DFT results

Calculations on TiNbGaC (space group #187) with GGA-PBEsol yield a lowest optical phonon frequency at Γ (imaginary shown as negative) of 89.21 cm⁻¹, a 300 K lattice-scattering resistivity in the basal plane of 24.58 μΩ-cm, a phonon-limited electrical resistivity ρc at 300 K of 42.32 μΩ-cm, an electron-phonon coupling constant λ of 0.238 and a mean free path le of conduction electrons at 300 K of 8.344 nm.
Calculations on Sc2Ti3Ir (space group R-3m) with SCAN+rVV10 yield a net magnetization of 0.7 μB per atom.
With HSE, we obtain for LaAlTe2 (space group Pm) (-1.2% uniaxial strain along [001]) a cell parameter a of 4.479 Å, a b-axis length of 4.420 Å, a cell length c of 6.245 Å, a volumetric mass density of 6.023 g/cc, a mean nearest-neighbour (NN) spacing of 2.856 Å and a shortest Al–neighbor distance in the first coordination shell of 2.668 Å.
Calculations on KNaSnF₆ (space group #149) (fixed KNaTiF₆ cell) with GGA-PBEsol yield a lowest optical phonon frequency at Γ (imaginary shown as negative) of 52.92 cm⁻¹, a one-third of the trace of the high-frequency dielectric tensor of 1.926, a polarization-averaged long-wavelength refractive index of 1.388 and a birefringence (ne − no) of -0.015.
Calculations on Cd₃HgSe₂STe (space group #8) with PET-OMat-S+D3(BJ) (machine-learned potential) yield an atomic volume of 29 A^3/atom.
Calculations on TaNb3CN (space group Cm) (on the lattice of TaMo3CN) with GGA-PBEsol yield a density of electronic states g(E) within roughly 0.2 eV on either side of the Fermi level of 0.620 states/eV per atom, a free-carrier plasma energy averaged over all directions of 5.425 eV and a direction-averaged ρλ of 8.343 10⁻¹⁶ Ω m².
With optB88-vdW, we obtain for Hf₂Mo (space group #139) (fixed Nb₂Mo cell) a density of electronic states g(E) within roughly 0.2 eV on either side of the Fermi level of 1.352 states/eV per atom and an average Fermi velocity of 3.626 10⁵ m/s.
Calculations on MnFeIr₆Al₄ (space group #12) with LDA yield a net magnetization of 0.7 μB per atom.
Calculations on BaAgBSe3 (space group C2/m) (at 6 GPa) with HSE yield a calculated bandgap energy of 1.5 eV.
Calculations on WAl (space group #221) with GGA-PBEsol yield a density of electronic states g(E) within roughly 0.4 eV on either side of the Fermi level of 1.093 states/eV per atom, a free-carrier plasma energy averaged over all directions of 7.665 eV, a direction-averaged ρλ of 5.073 10⁻¹⁶ Ω m² and an energy relative to the P4/nmm phase of 441.6 meV per atom.
With PBEsol+SOC, we obtain for SrCa3Cu2 (space group P4mm) a calculated bandgap energy of 0.0 eV.
With MS1, we obtain for ZnZr₃ (space group #25) a ΔEf of 0.0 eV/atom.
Calculations on Cs₂RbMg₃H₉ (space group #166) ([112̄0] axis strained by -3%, remaining dimensions unchanged) with HSE yield a lowest optical phonon frequency at Γ (imaginary shown as negative) of 57.10 cm⁻¹.
Calculations on SrCoRuGe₂ (space group #119) with HSE yield a bulk modulus B0 of 80 GPa.
Calculations on ZrTeS4 (space group P2/m) with HSE06+D3 yield a calculated minimum vertical band gap of 1.611 eV.
Calculations on Au₂NiGa (space group #123) (fixed Ir₂NiGa cell) with HSE yield a net magnetization of 0.0 μB per atom.
With r²SCAN, we obtain for Sc₂GeMoO₈ (space group #82) (remark: doubtful) a reciprocal of the direction-averaged inverse hole effective mass of 2.825 m0.
Calculations on FrLaO₂ (space group #194) with GGA-PBEsol (remark: without LO-TO splitting) yield a highest-frequency Γ mode without LO–TO splitting of 416 cm⁻¹.
Calculations on NaBaAgPbSe₄ (space group #82) with SevenNet-0 (machine-learned potential) yield an atomic volume of 31 A^3/atom.
Calculations on Cs₃NaMoWO₈ (space group #156) with MGGAC (remark: doubtful) yield a reciprocal of the direction-averaged inverse hole effective mass of 4.929 m0.
Calculations on BaMoO4 (space group Cmcm) with BEEF-vdW yield an electron effective mass m* of 1.49 m0.
Calculations on Sn₄RuP₄ (space group #1) with r²SCAN yield a calculated bandgap energy of 0.8 eV.
Calculations on Hf₂ZrGa₃Al₆ (space group #69) with LDA (remark: doubtful: it includes the strain energy of another functional's geometry) yield a mixing energy relative to HfGaAl₂ and ZrGaAl₂ in the I4/mmm structure of 0.205 meV per atom.
With GW (G0W0@PBE), we obtain for MgCd₂S₂Te (space group #156) a calculated bandgap energy of 0.8 eV.
With LDA, we obtain for AgAsO3 (space group C2/m) (remark: doubtful: the gap is so narrow that the bands may be inverted) an electron effective mass m* of 0.22 m0.
With rVV10, we obtain for Ge₃SeS₅ (space group #156) an atomic volume of 21 A^3/atom.
In experiments on PdNiF6 (R-3), the saturation moment per atom is 0.177 μB (LiSbF6 type, 4.2 K, magnetization vs 1/H). With r2SCAN+rVV10, we obtain for PdNiF₆ (space group #148) a net magnetization of 0.2 μB per atom.
With TASK, we obtain for Cs₂SrCaI₂Br₄ (space group #139) (remark: doubtful) a reciprocal of the direction-averaged inverse hole effective mass of 1.603 m0.
With OFR2, we obtain for W₂TiMoTe₈ (space group #187) (+1.5% uniaxial strain parallel to [112̄0]) a calculated bandgap energy of 0.0 eV.
In the lab, unstrained Cu2MgSiS4 (Pmn21) shows a band gap of 3.2 eV (powder, UV/Vis/NIR diffuse reflectance). With RS-DDH, we obtain for Cu2MgSiS4 (space group I-42m) (on the lattice of Cu2CdSiS4) a calculated minimum vertical band gap of 2.825 eV.
Calculations on ZrMo₂S₈ (space group #164) with r2SCAN+D3(BJ) yield a ΔEf of -0.7 eV/atom.
Calculations on CdTa2O6 (space group Imm2) with AM05 yield a reciprocal of the direction-averaged inverse hole effective mass of 1.941 m0.